First-principles data

We ran GGA-PBEsol on Ca2AgBiO4 in Pmc21 and found that its formation energy per atom is -1.77 eV per atom.
When GaAl₂InO₆ in R3 is calculated with GGA-PBE, the formation energy per atom is -2.30 eV per atom.
When ZnSnPF in P4/mmm is calculated with GGA-PBE, the formation energy per atom is -0.67 eV per atom.
Experiment gives SiC (phase not stated) a formation enthalpy of -15 kcal/mol (298 K). When SiC in P6₃/mmc is calculated with PBE+D3(BJ), the formation energy per atom is 0.39 eV per atom.
When AgLiB₂Si₂ in P3̄m1 is calculated with GGA-PBEsol (remark: doubtful: it includes the strain energy of another functional's geometry), the formation energy per atom is 0.15 eV per atom.
Experiment gives TiCdO3 (R-3) a formation enthalpy of -1231 kJ/mol (298 K, Barin's thermochemical tables). We ran r²SCAN on ilmenite-type TiCdO₃ (remark: doubtful: it includes the strain energy of another functional's geometry) and found that its formation energy per atom is -2.58 eV per atom.
When In₄ZnMgO₈ in F4̄3m is calculated with MACE-MPA-0 (machine-learned potential), the formation energy per atom is -1.85 eV per atom.
We ran MACE-MPA-0 (machine-learned potential) on CaGeSn₂O₆ in P4/mmm and found that its formation energy per atom is -1.67 eV per atom.
We ran LDA on Ru₂Sc₂AsP in P6̄ and found that its formation energy per atom is -1.12 eV per atom.
When NaBiO2 in R-3m is calculated with LDA, the formation energy per atom is -1.56 eV per atom.
When NbRuSr₂O₆ in P4/mmm is calculated with MACE-MPA-0 (machine-learned potential), the formation energy per atom is -2.48 eV per atom.
We ran r²SCAN on InLiC₁₂ in P6/mmm (remark: doubtful: it relaxed to a cell whose proportions differ from the given one's by over 8%) and found that its formation energy per atom is -0.03 eV per atom.
When Ti₃CN₂ in Immm is calculated with MACE-MPA-0 (machine-learned potential), the formation energy per atom is -1.52 eV per atom.
When Ni₂HoNdO₆ in P4/mmm is calculated with PBE+U, the formation energy per atom is -2.32 eV per atom.
We ran GGA-PBEsol on Mg2ZnSe2S in Cmc21 and found that its formation energy per atom is -1.09 eV per atom.
We ran SevenNet-l3i5 (machine-learned potential) on ZnCu₃O₄ in Pm3̄m and found that its formation energy per atom is -0.64 eV per atom.
We ran SCAN on AlAuAsCl in R3m and found that its formation energy per atom is -0.52 eV per atom.
When Zn₆HfSrGe₃ in P6̄ is calculated with GGA-PBE (remark: doubtful: it includes the strain energy of another functional's geometry), the formation energy per atom is -0.23 eV per atom.
When Ni₅Ru₃Ge₂Si₂ in P3m1 is calculated with PET-OMat-S (machine-learned potential), the formation energy per atom is -0.29 eV per atom.
We ran LDA on Ti₂Cr₂C₃Si in P3m1 and found that its formation energy per atom is -0.45 eV per atom.
When Ti₃HfSi₃Ge in Pm is calculated with r²SCAN+SOC (remark: doubtful: it includes the strain energy of another functional's geometry), the formation energy per atom is -0.75 eV per atom.
When Cd₂SeTe in P6̄m2 is calculated with GGA-PBE, the formation energy per atom is -0.33 eV per atom.
As measured, HfTiO4 (orthorhombic alpha-PbO2 type, disordered, Pbcn) has a formation enthalpy of -2034 kJ/mol, or -3.513 eV/atom (powder, 298 K, oxide-melt solution calorimetry with tabulated oxide enthalpies). When HfTiO4 in I-4m2 is calculated with GGA-PBE (remark: doubtful: it includes the strain energy of another functional's geometry), the formation energy per atom is -3.26 eV per atom.
When In₂Zn₂O₅ in P6₃/mmc is calculated with MACE-MPA-0 (machine-learned potential), the formation energy per atom is -1.59 eV per atom.